DFT results

- orthorhombic Al₃PdRu₂ (Cmmm): SevenNet-l3i5 (machine-learned potential) mean atomic volume 13.7 Å³/atom
- rhombohedral Ga₂B₂P₃Sb (R3m): r2SCAN (remark: without LO-TO splitting) highest-frequency Γ mode without LO–TO splitting 752 cm⁻¹
- MnGa4 (Im-3m), at 2 GPa: LDA DOS within ~0.4 eV of E_F 0.496 states/eV per atom, maximum spin magnetic moment on a single atom 0.677 μ_B; vs expt.: MnGa4 (Im-3m): ordered moment = 0.8 μB (for Mn, at 1.5 K, by neutron powder diffraction, on a polycrystal)
- monoclinic WZr₂S₆ (C2/m): HSE06 (remark: doubtful: it includes the strain energy of another functional's geometry) formation energy per atom -1.23 eV per atom
- GaN: r2SCAN+D3(BJ) calculated E_g 2.48 eV; vs expt.: band gap = 3.4 eV (wurtzite, at Γ)
- tetragonal ordered Rb₀.₅K₀.₅LiSe (P4mm): vdW-DF-C09 formation energy per atom -1.36 eV per atom
- tetragonal KBO₂ (I4̄2d): r2SCAN mean atomic volume 10.0 Å³/atom; vs expt.: KBO2 (R-3c): volume = 14.37 Å³/atom (diffraction)
- orthorhombic GaW₆Ti (Amm2): r2SCAN electron-phonon mass enhancement parameter λ 0.914, electronic mean free path at room temperature 6.295 nm
- MgAgAs-type SnAuSc, ε_[001] = -2%, uniaxial: HSE06 calculated E_g 0.20 eV
- hexagonal diamond Si, ε_[0001] = -1%, uniaxial: GFN1-xTB (tight binding) mean atomic volume 21.9 Å³/atom; vs expt.: unstrained Si (Fd-3m): volume = 20.02 Å³/atom (300 K, diffraction)
- C14 Be2W (P63/mmc): r2SCAN+D3(BJ)-ATM DOS within ~0.4 eV of E_F 0.221 states/eV per atom
- tetragonal In₂Pt₂Ba (I4/mmm): r2SCAN phonon-limited basal-plane resistivity at room temperature 16.87 μΩ-cm, phonon resistivity ρ_ph parallel to c at room temperature 26.50 μΩ-cm, electron-phonon mass enhancement parameter λ 0.477, electronic mean free path at room temperature 7.065 nm
- orthorhombic ordered Cd₀.₂₅Zn₀.₇₅Te₀.₂₅S₀.₇₅ (Amm2): Stillinger-Weber (force field) G_Hill 33.66 GPa, modulus of elasticity (Hill average) 88.86 GPa, frequency of the highest optical mode at Γ in the computed cell 434.7 cm⁻¹, CdZn₃S₄–CdZn₃Te₄ mixing energy (Amm2 endmembers as reference) 78.41 meV per atom, Poisson's ratio (Voigt–Reuss–Hill average) 0.320, isotropic aggregate V_P 5.160 km s⁻¹
- NiAs-type BaO, ε_[11̄00] = +2.4%, uniaxial: rigid-ion Morse (force field) mean atomic volume 21.1 Å³/atom
- trigonal AlIn₅As₆ (P3m1), uniaxially strained by -2.25% along [11̄00], zero transverse strain: PET-MAD-S 1.6+D3(BJ) (machine-learned potential) E(ε) − E(0) 4.232 meV per atom, longitudinal stress in uniaxial tension (+) or compression (−) -2.271 GPa
- hexagonal PdVSi (P6₃/mmc): TM (remark: doubtful: it includes the strain energy of another functional's geometry) formation energy per atom -0.45 eV per atom